Simulation summary

Q: What does r2SCAN meta-GGA give for FeP in Cmcm, orthorhombic?
A: The crystallographic density Dx is 6.607 g/cc, the mean distance to the closest neighbouring atom is 2.338 angstrom, the a-axis lattice constant is 2.697 angstrom, the lattice parameter b is 8.514 angstrom, the unit-cell edge length c is 3.801 angstrom and the avg. NN distance at the Fe site (7 neighbors) is 2.346 angstrom.
In experiments on FeP (orthorhombic, Pnma), the density is 6.07 g/cm³.

Task: estimate the HSE06 hybrid DFT result for SrMgAg2Si2 in C2/m, monoclinic.
Answer: computed electronic band gap 0.0 eV

Q: What does Stillinger-Weber (force field) give for Cd5HgTe6 in P31m, trigonal (remark: without LO-TO splitting)?
A: The highest Γ-point phonon frequency is 201 cm^-1.

Q: What does r2SCAN meta-GGA give for In2S3 in C2/m, monoclinic (+3% biaxial strain in the (001) plane, other dimensions held)?
A: The direction-averaged optical dielectric constant is 6.963 and the directionally averaged long-wavelength refractive index is 2.639.
In experiments on In2S3 (γ, P-3m1), the refractive index is 2.84 (300 K, Sb-doped). In experiments on unstrained In2S3 (I41/amd), the electronic permittivity is 6.5.

Q: What does HSE06 hybrid DFT give for La2CaTiO6 in R-3, rhombohedral?
A: The volume per atom is 14 Å^3/atom.

Task: estimate the r2SCAN meta-GGA result for WMo2 in P-1, triclinic.
Answer: density of states within about 0.2 eV of the Fermi energy 0.514 states/eV per atom

Task: estimate the HSE12s result for Cr3N in P6322, hexagonal.
Answer: density of states within about 0.2 eV of the Fermi energy 0.639 states/eV per atom

Q: What does r2SCAN+SOC give for rock-salt TaC (+4.5% uniaxial strain along [110], other dimensions held)?
A: The density of states within about 0.2 eV of the Fermi energy is 0.317 states/eV per atom, the average vF is 9.454 10⁵ m/s, the orientationally averaged unscreened plasma frequency is 8.129 eV, the bulk resistivity × MFP, directional mean is 7.237 10⁻¹⁶ Ω m², the E(ε) − E(0) is 38.47 meV atom⁻¹ and the applied uniaxial stress (σ > 0 for tension) is 23.84 GPa.
As measured, unstrained TaC (Fm-3m) has a plasma energy of 7.9 eV (fit to optical phase data).

Q: What does PET-OMAD-S (machine-learned potential) give for Sr2MgAg in P4mm, tetragonal?
A: The formation energy from the elements is -0.1 eV atom⁻¹.

Q: What does r2SCAN+SOC give for Cd2SnGeBr8 in P-1, triclinic?
A: The computed electronic band gap is 2.5 eV.

Task: estimate the DFT-LDA result for Zn2Ge in Fm-3m (on the lattice of Zn2Si).
Answer: minimum optical phonon frequency ω_min at the Γ point (imaginary modes negative) 147.7 cm^-1

Q: What does r2SCAN-L give for MgZnO2 in P-4m2, tetragonal?
A: The formation energy from the elements is -2.2 eV atom⁻¹.

Task: estimate the DFT-LDA result for MgSc2HfO6 in R-3, rhombohedral.
Answer: formation energy from the elements -3.6 eV atom⁻¹

Q: What does r2SCANh give for LuScGe2O7 in C2?
A: The computed minimum vertical band gap is 5.685 eV.

Q: What does rigid-ion Morse (force field) give for SrCaO2 in P4/mmm, tetragonal?
A: The excess enthalpy over a mechanical mixture of Fm-3m SrO and Fm-3m CaO is 56.44 meV atom⁻¹.

Q: What does PET-OMAD-S+D3(BJ) (machine-learned potential) give for Al4P3As in R3m, rhombohedral (at 8 GPa)?
A: The κl,avg (300 K) is 23.23 W m⁻¹ K⁻¹, the lattice thermal conductivity κ⊥ (normal to c) at 300 K is 27.42 W m⁻¹ K⁻¹ and the direction-averaged lattice contribution to the thermal conductivity at 300 K with every element isotopically pure is 23.23 W m⁻¹ K⁻¹.

Q: What does PBEsol+D3(BJ) give for CaAu2GeS4 in I222, orthorhombic (on the lattice of CaAg2GeS4)?
A: The density of states within about 0.2 eV of the Fermi energy is 0.025 states/eV per atom.

Task: estimate the r2SCAN+SOC result for Co2Fe3 in C2/m, monoclinic (+2.4% biaxial strain in the (001) plane).
Answer: magnetization M 2.4 Bohr magnetons per atom

Task: estimate the PET-OMAD-S (machine-learned potential) result for Pd2Cu2InSn in I4mm, tetragonal (-0.8% biaxial strain in the (110) plane).
Answer: E(ε) − E(0) 1.361 meV atom⁻¹ and average in-plane stress (tensile positive) -1.566 GPa

Task: estimate the DFT-LDA result for Pt6AuMn in Fm-3m, cubic (remark: not the ground state; doubtful).
Answer: density of states within about 0.2 eV of the Fermi energy 1.069 states/eV per atom

Q: What does vdW-DF-cx give for Nb4Cu3 in P6/mmm, hexagonal?
A: The density of states within about 0.2 eV of the Fermi energy is 0.929 states/eV per atom.

Task: estimate the MACE-MPA-0 (machine-learned potential) result for LaZr3 in Cmmm.
Answer: shear modulus (VRH average) 26.88 GPa, E_Hill 71.75 GPa, ν (Hill average) 0.335, polycrystalline longitudinal elastic wave velocity vl 4.015 km s⁻¹, transverse acoustic velocity vT in polycrystalline form 2.002 km s⁻¹ and θD from the mean sound velocity 227.1 K

Task: estimate the RPA@r2SCAN result for HfPtS4 in P-3m1.
Answer: formation energy from the elements -1.1 eV atom⁻¹

Q: What does HISS+SOC give for TaTe4 in P4/mcc, tetragonal?
A: The computed electronic band gap is 0.0 eV.
In the lab, it shows a band gap of 0 eV (metallic, no gap).

Q: What does HSE06 hybrid DFT give for Y3CuZn2 in P4/mmm, tetragonal?
A: The formation energy from the elements is -0.3 eV atom⁻¹.

Task: estimate the GGA-PBEsol result for Rb2ScAgCl6 in Fm-3m.
Answer: volume per atom 27 Å^3/atom

Q: What does r2SCAN+D3(BJ)-ATM give for InGaAs2O8 in C2, monoclinic?
A: The maximum zone-centre vibrational frequency of the computational cell is 936.7 cm^-1.

Q: What does DFT-LDA give for CdGe2Br6 in C2/m?
A: The hole effective mass mh* harmonically averaged over directions is 1.300 m₀.

Task: estimate the HSE06+BSE result for SrSb2Sc2O7 in R32, rhombohedral.
Answer: binding energy Eb of the lowest-energy direct exciton 0.900 eV, E_opt (first bright exciton) 3.975 eV and BSE refractive index at 589 nm 2.058

Task: estimate the r2SCAN meta-GGA result for Cu2HgSiSTe2Se in Cm, monoclinic (+2.4% shear strain between [001] and [010]).
Answer: mean distance to the closest neighbouring atom 2.372 angstrom, min. S–1NN distance 2.138 angstrom and largest S–ligand distance in the first coordination shell 2.299 angstrom

Task: estimate the GGA-PBEsol result for Zr4Ta in P-1, triclinic.
Answer: volume per atom 21 Å^3/atom

Task: estimate the GGA-PBEsol result for MgCdZnS3 in R3m (+1% uniaxial strain along [11-20]).
Answer: volume per atom 22 Å^3/atom